Computed values

ordered Sn₀.₅Ge₀.₅O₂ in C2/m, neutral oxygen monovacancy (V(O)) (next to 1 Ge and 2 Sn), 36-atom cell; HSE06; theoretical width of the largest electronic gap close to EF: 2.840 eV; theoretical gap between the highest occupied and lowest unoccupied levels: 2.840 eV
LiNbO3-type ZnGeO₃, zirconium replacing zinc (Zr(Zn)), 1 in 8; r2SCAN+D3(BJ)-ATM; theoretical width of the largest electronic gap close to EF: 2.177 eV; theoretical gap between the highest occupied and lowest unoccupied levels: 2.177 eV
Cs₂InF₅ in P4/mmm, neutral indium monovacancy (V(In)), 32-atom cell; LDA; theoretical width of the largest electronic gap close to EF: 5.015 eV; theoretical gap between the highest occupied and lowest unoccupied levels: 0.000 eV
Y3Sc2In2N7 in R3m; r2SCAN0; theoretical width of the largest electronic gap close to EF: 2.853 eV; theoretical gap between the highest occupied and lowest unoccupied levels: 2.853 eV
AlBN₂ in C222, under +3% of biaxial strain in the (110) plane ({100} on the underlying cubic axes); HSE06@PBE; theoretical width of the largest electronic gap close to EF: 3.663 eV; theoretical gap between the highest occupied and lowest unoccupied levels: 3.663 eV
beta-GaS in P6₃/mmc; HSE06+D3(BJ); theoretical width of the largest electronic gap close to EF: 2.397 eV; theoretical gap between the highest occupied and lowest unoccupied levels: 2.397 eV; vs observed: band gap = 2.55 eV (derivative of transmittance and reflectance spectra)
CaWO4 in C2/c, neutral W interstitial, 24-atom cell; GW (G₀W₀@r2SCAN) (remark: doubtful); theoretical width of the largest electronic gap close to EF: 2.497 eV
K2AuSb in Cmcm, Se substituting for Sb, 1 in 8; MS1; theoretical width of the largest electronic gap close to EF: 0.805 eV; theoretical gap between the highest occupied and lowest unoccupied levels: 0.000 eV